DFT results

When orthorhombic IrTlNa<sub>2</sub>F<sub>8</sub> (Cmmm) is calculated with HSE06, the calculated E<sub>gap</sub> is 1.6 eV. When monoclinic InNF (C2/m) is calculated with r2SCAN+rVV10, the calculated E<sub>gap</sub> is 1.9 eV. When triclinic C<sub>17</sub>H<sub>19</sub>ClO (P-1) is calculated with HSE06, the calculated E<sub>gap</sub> is 5.1 eV. We ran HSE06 on C7H16F3NO3S (P-1) and found that its calculated E<sub>gap</sub> is 7.9 eV. We ran HSE06 on Cu3Cr4(PO4)6 (P-1) and found that its calculated E<sub>gap</sub> is 3.2 eV. We ran r2SCAN on half-Heusler RuVSb (F-43m) and found that its calculated E<sub>gap</sub> is 0.5 eV. When Ni2CoAl (I4/mmm) is calculated with r2SCAN, the calculated E<sub>gap</sub> is 0.0 eV. We ran HSE06 on trigonal Ru<sub>2</sub>CuO<sub>6</sub> (P321) and found that its calculated E<sub>gap</sub> is 0.0 eV. We ran HSE06 on CuNpF6 (I4/m) and found that its calculated E<sub>gap</sub> is 3.7 eV. When monoclinic ZrScS<sub>3</sub> (P2<sub>1</sub>/m) is calculated with HSE06, the calculated E<sub>gap</sub> is 0.0 eV. We ran r2SCAN on rhombohedral TcSc<sub>3</sub>Na<sub>4</sub>O<sub>8</sub> (R-3m) and found that its calculated E<sub>gap</sub> is 0.4 eV. When cubic OsSr<sub>2</sub>H<sub>6</sub> (Fm-3m) is calculated with HSE06, the calculated E<sub>gap</sub> is 3.7 eV. We ran HSE06 on cubic SnHf (P2<sub>1</sub>3) and found that its calculated E<sub>gap</sub> is 0.0 eV. When orthorhombic Mn<sub>3</sub>LaCa<sub>2</sub>O<sub>9</sub> (Pnma) is calculated with HSE06, the calculated E<sub>gap</sub> is 0.0 eV. We ran r2SCAN on rhombohedral Al<sub>3</sub>CuHf<sub>2</sub> (R-3m) and found that its calculated E<sub>gap</sub> is 0.0 eV. We ran HSE06 on Rb2BeGeO4 (Fddd) and found that its calculated E<sub>gap</sub> is 5.4 eV. We ran HSE06 on CsRb2CaCl5 (Immm) and found that its calculated E<sub>gap</sub> is 6.1 eV. We ran r2SCAN on monoclinic In<sub>9</sub>Ni<sub>13</sub> (C2/m) and found that its calculated E<sub>gap</sub> is 0.0 eV. When tetragonal Mn<sub>4</sub>YBaP<sub>4</sub> (P4/mmm) is calculated with HSE06, the calculated E<sub>gap</sub> is 0.0 eV. We ran r2SCAN+rVV10 on C8H5BrO4 (P-1) and found that its calculated E<sub>gap</sub> is 3.3 eV. We ran HSE06 on trigonal Zn<sub>2</sub>SrN<sub>2</sub> (P-3m1) and found that its calculated E<sub>gap</sub> is 1.7 eV. Experimentally, it has a band gap of 1.6 eV (powder). We ran HSE06 on monoclinic VBaCsS<sub>4</sub> (P2<sub>1</sub>/m) and found that its calculated E<sub>gap</sub> is 2.5 eV. When monoclinic InCuMg<sub>3</sub> (C2/m) is calculated with r2SCAN, the calculated E<sub>gap</sub> is 0.0 eV. We ran r2SCAN on orthorhombic Ag<sub>5</sub>PdBa<sub>6</sub> (Cmmm) and found that its calculated E<sub>gap</sub> is 0.0 eV. When orthorhombic Mg<sub>2</sub>Sr<sub>5</sub>Sb<sub>5</sub>F (Cmcm) is calculated with HSE06, the calculated E<sub>gap</sub> is 0.1 eV. When orthorhombic VNpCsO<sub>6</sub> (Imma) is calculated with HSE06, the calculated E<sub>gap</sub> is 1.9 eV. When monoclinic ZrAg<sub>2</sub>I<sub>8</sub> (C2/m) is calculated with r2SCAN+rVV10, the calculated E<sub>gap</sub> is 1.2 eV. We ran HSE06 on Rb2KIF6 (P-1) and found that its calculated E<sub>gap</sub> is 5.0 eV. We ran HSE06 on monoclinic Cd<sub>2</sub>Rb<sub>2</sub>PoO<sub>6</sub> (C2/m) and found that its calculated E<sub>gap</sub> is 2.5 eV. We ran HSE06 on monoclinic CeCs<sub>4</sub>O<sub>4</sub> (C2/m) and found that its calculated E<sub>gap</sub> is 3.5 eV. We ran r2SCAN on tetragonal PdRhMo<sub>2</sub> (P4/mmm) and found that its calculated E<sub>gap</sub> is 0.0 eV. We ran r2SCAN on cubic CmRe<sub>2</sub>O<sub>8</sub> (Fm-3m) and found that its calculated E<sub>gap</sub> is 0.0 eV.